First-principles data

Formula	Space group	System	Method	Atomic volume [Å^3/atom]	experiment
GeSb₂Se₄	I4̄m2	pressure: 1 GPa	DFT-PBEsol	25.0	-
Ga₄Al₂P₃Sb₃	P4̄m2	ordering with P4̄m2 symmetry, 22% of pairs unlike	MACE-MPA-0+D3(BJ) (machine-learned potential)	24.1	-
Y-Ga compound YGa₂	P6/mmm	-	revTPSS	20.3	volume 21.10 Å³/atom (diffraction)
silver bismuth oxide (AgBiO₂)	Pmc2₁	biaxially strained by +1% in the (001) plane	PBE+D3	16.3	-